Calculated properties

We ran LDA on SiGe5N8 in Pm (+2.4% biaxial strain in the (001) plane) and found that its theoretical smallest direct gap is 2.207 eV.

When a sheet of Sb2Te3 is calculated with HSE03 (remark: doubtful: the k-points may have missed a band edge, or a crossing of bands), the theoretical smallest direct gap is 1.135 eV.

We ran HSE06 on fluorite CdF2 (on the lattice of CaF2) and found that its theoretical smallest direct gap is 5.714 eV. In experiments on unstrained CdF2 (Fm-3m), the smallest direct gap is 8.7 eV.

When a sheet of BiSbN2F2 is calculated with HSE06+D3(BJ), the theoretical smallest direct gap is 3.065 eV.

We ran r²SCAN on InGaAlP3 in Cm and found that its theoretical smallest direct gap is 1.948 eV.

We ran HSE06@PBE on Na3LiS4 in P-3m1 (-1.2% biaxial strain in the (0001) plane) and found that its theoretical smallest direct gap is 2.352 eV.

We ran LDA on ordered Hf0.5Zr0.5Cl4 in P2 and found that its theoretical smallest direct gap is 3.391 eV.

We ran r2SCAN0 on cubic ZrSrO3 in Pm-3m and found that its theoretical smallest direct gap is 6.452 eV.